Simulation summary

Q: What does optB88-vdW give for 3R-WS2 (space group R3m) (+2% (10-10) biaxial strain) (remark: without LO-TO splitting)?
A: The highest Γ-point phonon frequency is 420 1/cm.
Experimentally, unstrained WS2 (P63/mmc) has a highest zone-centre phonon of 438.3 cm⁻¹ (powder, 300 K, infrared reflectance).

Task: estimate the PET-MAD-S 1.6 (machine-learned potential) result for AlGaInSb3 (space group Cm) (remark: without LO-TO splitting).
Answer: highest Γ-point phonon frequency 307 1/cm